| formula | symmetry | system | theory | remark | result | experimental value |
|---|---|---|---|---|---|---|
| CdHgSTe | R3m | - | PBE | - | average volume per atom 31.5 Å3/atom | - |
| TiSeTe | - | freestanding sheet, same cell size and shape as HfSeTe | PW91 | - | calculated energy band gap 0.00 eV | - |
| HfZrO4 | Pc | at 7.5 GPa | PET-OMat-S (machine-learned potential) | - | average volume per atom 11.3 Å3/atom | - |
| scandium oxide | R3m | - | CHGNet 0.3.0 (machine-learned potential) | - | average volume per atom 12.5 Å3/atom | Sc2O3 (Ia-3): volume = 11.89 Å³/atom (296 K, diffraction) |
| GeTiCSn | P3m1 | same cell size and shape as GeSiCSn | LDA | - | electronic density of states near the Fermi level (within about 0.2 eV) 0.246 states/eV per atom; mean magnitude of the group velocity on the Fermi surface 1.821 10⁵ m/s | - |
| Y3NbO7 | Cmmm | - | PBE | doubtful | electron effective mass 0.88 m0 | - |
| spinel LiTi2O4 | - | +4.5% biaxial strain in (001), no Poisson relaxation | PBEsol | - | electronic density of states near the Fermi level (within about 0.4 eV) 0.355 states/eV per atom; strain-induced change in total energy 37.33 meV atom⁻¹; mean biaxial stress (tension positive) 11.51 GPa | - |
| LiAsSe2 | Cm | - | PBE | - | electron effective mass 0.07 m0 | - |
| CuAu-I ordered InGaAs2 | - | - | HSE06+D3(BJ) | - | calculated energy band gap 0.39 eV | Ga0.5In0.5As (alloy, F-43m): band gap = 0.81 eV |
| CdZnS2 | P3m1 | +0.5% equibiaxial strain in (0001) | PBEsol | doubtful | mean clamped-ion dielectric constant 6.244; long-wavelength index of refraction (isotropic average) 2.499 | - |
| Zn2ZrTiO6 | C2/m | -2% biaxial strain in the (001) plane | PET-OMat-S (machine-learned potential) | - | average volume per atom 12.5 Å3/atom | - |
| KYSn2O6 | Amm2 | at 2.5 GPa | MACE-MPA-0 (machine-learned potential) | - | average volume per atom 13.4 Å3/atom | - |